Computed values

We ran HSE06@PBE on ordered Ga₀.₅Al₀.₅As (Cm, monoclinic) and found that its calculated band-gap energy is 1.69 eV.

In the lab, unstrained Cs2PtCl6 (Fm-3m) shows an optical gap of 2.16 eV (powder). We ran DFT-LDA on vacancy-ordered double perovskite cesium hexachloroplatinate (Fm3̄m, cubic) (+1% [111] uniaxial strain) and found that its calculated band-gap energy is 1.87 eV.